First-principles data

1. Ba2SrCu3As3 (space group #155), uniaxially strained by +0.5% along [11-20]: HSE06 (remark: doubtful) calculated E_g (direct) 0.621 eV
2. MgZr4N5 (space group #71), ε_biax = -1.5% in the (001) plane: r2SCAN+SOC atomic volume 12 Å^3/atom
3. VMoSi3C5 (space group #156): PBEsol atomic volume 11 Å^3/atom
4. Ga2AlN2P (space group #44): MACE-MPA-0 (machine-learned potential) formation energy from the elements -0.5 eV atom⁻¹
5. AgAlSiTe4 (space group I-4), +0.8% uniaxial strain along [001]: HSE06 calculated bandgap 2.0 eV
6. SnSi2O6 (space group C222), P2 order with 67% unlike pairs: SCAN (remark: doubtful: a label or description may not fit the structure that was computed) calculated bandgap 3.7 eV
7. PbGe2Br6 (space group #12): HSE06+BSE n at 589 nm including e–h interaction 2.114
8. Ru4IrCoSi2 (space group P-4m2), on the lattice of Fe4IrCoSi2: HSE06 calculated bandgap 0.0 eV
9. C14H16N2Se6 (space group #2), at 4 GPa: TM hole effective mass (harmonic mean over directions) 2.183 m_0
10. LiLuO2 (space group #141), ε_biax = +0.75% in the (110) plane: TASK electron band mass 0.48 m_0
11. KAuPSe3 (space group #12), uniaxially strained by -1.2% along [100]: ωB97X calculated E_g (direct) 6.570 eV; vs observed: unstrained KAuPSe3 (C2/m): band gap = 1.93 eV (powder, 295 K, diffuse reflectance absorption edge)
12. HfTaNb2S8 (space group #12), ε_biax = +3% in the (100) plane: EV93 N(E) within ~0.4 eV of E_F 0.431 states/eV per atom
13. MgCdCu4O6 (space group #25): PBEsol formation energy from the elements -1.0 eV atom⁻¹
14. C10H8BrN3O2 (space group #11), +2% biaxial strain parallel to (001), zero out-of-plane strain: r2SCAN+D3(BJ) mean nearest-neighbor separation 1.202 Å, min. N–1NN distance 1.235 Å, first-shell N bond distance (max.) 1.433 Å
15. Pd4Ni3Ga (space group #139): PBEsol+DMFT max. long-lived d moment (PM state) 0.665 μ_B, max. instantaneous d moment 1.058 μ_B, quasiparticle mass enhancement 1/Z 3.098
16. CrBiS4, two-dimensional crystal: PBEsol net spin moment 0.3 μB/atom
17. BiSe2 (space group R-3m): LDA N(E) within ~0.2 eV of E_F 0.879 states/eV per atom
18. Si4Se5O (space group #12): PBEsol N(E) within ~0.2 eV of E_F 0.331 states/eV per atom
19. eriochalcite (H4CuO2Cl2), at 5 GPa: r2SCAN+rVV10 net spin moment 0.1 μB/atom
20. RbMgBiCl6 (space group P312): PBEsol Θ_D (elastic) 148.2 K
21. Cu2CdGeSeS3 (space group P1), P1 order with 50% unlike pairs: PBEsol energy measured from that of the Cm ordering with an unlike-pair fraction of 67% 16.57 meV atom⁻¹
22. AlNbC2 (space group P4/mmm): r2SCAN formation energy from the elements -0.2 eV atom⁻¹
23. Ti2W10Al3Cu (space group #42): HSE06 N(E) within ~0.4 eV of E_F 0.586 states/eV per atom
24. strontium aluminate (space group #4): RS-DDH calculated bandgap 7.5 eV; vs observed: band gap = 6.5 eV
25. BeCu4S5 (space group #160), ε_biax = +1% in the (11-20) plane: TM N(E) within ~0.2 eV of E_F 0.656 states/eV per atom
26. Ti3Ni4Ge2Si2 (space group Immm), +1% biaxial strain in the (001) plane: PBEsol calculated bandgap 0.0 eV
27. Sr4CaZn (space group #123): HSE06 N(E) within ~0.2 eV of E_F 0.999 states/eV per atom, VRH shear modulus G 7.54 GPa, Young's modulus E in the Hill approximation 19.34 GPa, elastic constant C11 26.62 GPa, elastic constant C12 6.44 GPa, elastic constant C13 11.50 GPa
28. C10F4N4S4 (space group #14): r2SCAN (remark: doubtful) hole effective mass (harmonic mean over directions) 2.148 m_0
29. Ti2ZrMoSe8 (space group #12), +3% biaxial strain parallel to (100), zero out-of-plane strain: r2SCAN+rVV10 net spin moment 0.2 μB/atom
30. A15 Cr3Pt (space group #223), at 5 GPa: PBEsol atomic volume 12 Å^3/atom; vs observed: Cr3Pt (Pm-3n) at ambient pressure: volume = 13.03 Å³/atom (diffraction)
31. CaIrPb2 (space group #63), ε_biax = +2% in the (001) plane: SG4 N(E) within ~0.2 eV of E_F 0.519 states/eV per atom
32. Mn3Co4Ge (space group #123): PET-OMat-S (machine-learned potential) atomic volume 12 Å^3/atom